DFT results

r²SCAN gives Ca3Fe2O5F2 (space group I4/mmm) (remark: doubtful: two programs disagree under PBEsol) a mean density of states in a window of roughly ±0.4 eV centred on E<sub>F</sub> of 0.196 states/eV per atom.
GGA-PBEsol gives BiTe (space group P6<sub>3</sub>/mmc) a V/N of 31 Å^3/atom. Experimentally, BiTe (P-3m1) has a volume of 33.89 Å³/atom (diffraction).
HSE predicts that Ru<sub>7</sub>Rh<sub>2</sub>Ni (space group P3m1) (-3% biaxial strain in the (0001) plane) has a calculated E<sub>g</sub> of 0.0 eV.
LC-ωPBE predicts that IrAuF<sub>6</sub> (space group R-3) has a V/N of 17 Å^3/atom.
GGA-PBEsol predicts that MnGa<sub>2</sub>PO<sub>8</sub> (space group Cmmm) has a mean density of states in a window of roughly ±0.4 eV centred on E<sub>F</sub> of 0.318 states/eV per atom, a spin polarization near the Fermi level of 60.35 %, an arithmetic mean of the Voigt and Reuss shear moduli of 116.3 GPa, a Hill Young's modulus E<sub>H</sub> of 294.6 GPa, a maximum atom-resolved spin moment of 2.071 Bohr magnetons and a ν (Hill average) of 0.267.
GGA-PBEsol gives Co<sub>3</sub>Ni (space group P-6m2) a mean density of states in a window of roughly ±0.2 eV centred on E<sub>F</sub> of 0.979 states/eV per atom, a mean magnitude of the group velocity on the Fermi surface of 2.990 10⁵ m/s, a spin polarization near the Fermi level of -68.47 %, a maximum atom-resolved spin moment of 1.601 Bohr magnetons and an atomic orbital magnetic moment (most magnetic element) of 0.067 Bohr magnetons.
DSH predicts that Sr<sub>2</sub>AuAsO<sub>6</sub> (space group C2/m) (+1.5% biaxial strain in the (010) plane) has a calculated lowest direct bandgap of 4.288 eV.
HSE gives Mg2CdZn4O7 (space group R3m) a calculated lowest direct bandgap of 2.031 eV.